DFT results

Ba₂CdPtO₄ (space group P4/mmm); r2SCAN meta-GGA; shear modulus G: 51 GPa; modulus of elasticity: 132 GPa
Sr₆Si₂NH (space group R3̄); r2SCAN meta-GGA; formation energy from the elements: -0.59 eV atom⁻¹
Ca7Zn4Ga4 (space group P-43m); r2SCAN+rVV10; maximum directional plasma frequency ωp,max: 0.90 eV; largest minus smallest principal plasma frequency: 0.00 eV
Ba₂CaTaO₅(OH) (space group Cm); r2SCAN meta-GGA; calculated energy gap: 4.52 eV
2H-LiTaSe₂ (space group P6₃/mmc), carriers: electrons; full matrix elements in PBEsol, on HSE06's bands; mobility of electrons from a full-matrix-element calculation: 170 cm² V⁻¹ s⁻¹
Ba₂PtIrN₂ (space group C2/m); r2SCAN meta-GGA (remark: the magnetic order is undecided); net magnetic moment μ: 0.05 μB per atom
BeSn₂OF₄ (space group C2/m); r2SCAN+rVV10; ρ: 5.12 g cm⁻³; energy of cohesion: 4.73 eV atom⁻¹
NaLiCdO₂ (space group I2₁2₁2₁); r2SCAN meta-GGA; ρ: 4.44 g cm⁻³; decomposition energy ΔEd (compound minus competing phases): 35 meV/atom; energy of cohesion: 3.37 eV atom⁻¹
AlWO₄ (space group C2/m); r2SCAN+U; stabilisation energy of the polar phase relative to the non-polar reference: 0.0 meV/atom; energy barrier for polarization reversal: 0.0 meV/atom
YHfNbH₃ (space group P4/nmm); r2SCAN meta-GGA; net magnetic moment μ: 0.00 μB per atom
alpha-Ta2C (space group P-3m1); PBEsol, quasi-harmonic to first order; αL (directional mean, 300 K, PBEsol): 4.2 ×10⁻⁶ K⁻¹; average linear thermal expansion coefficient from 300 to 1000 K calculated with PBEsol: 4.9 ×10⁻⁶ K⁻¹; PBEsol Grüneisen parameter γ at 300 K: 1.41 [lab value: linear thermal expansion coefficient 7.8 10⁻⁶/K]
KAuS2 (space group P4/mbm); HSE06 hybrid DFT; calculated lowest direct bandgap: 2.40 eV
C15 NaPt2 (space group Fd-3m); r2SCAN meta-GGA; flat-surface absorptance averaged over the solar spectrum: 30 %; plasmonic quality factor −ε1/ε2 at 633 nm: 0.77; 633 nm reflectivity: 74 %; visible light transmittance of a film 10 nm thick: 21 %; difference in %R between polarizations (λ = 633 nm): 0 points; middle principal plasma frequency normalised by the highest: 1
SbAsO₃ (space group C2/c); r2SCAN+rVV10; mean atomic volume: 16.5 A^3/atom [lab value: SbAsO3 (P21/c): volume 16.22 Å³/atom (diffraction)]
Ca₄Pt₇Ge₆ (space group Im3̄m); a learned potential, at 300 K with vibrations, on a structure that the potential relaxed and DFT didn't; vibrationally corrected equilibrium volume at 300 K (machine learning interatomic potential): 17.77 A^3/atom
Sr8Al12O21Te2 (space group P1); r2SCAN with independent particles and HSE06's gap, where absorption reaches 1 per μm (remark: by direct transitions alone, 0.02 eV above the indirect gap); photon energy at which the absorption coefficient reaches 1 μm⁻¹: 2.30 eV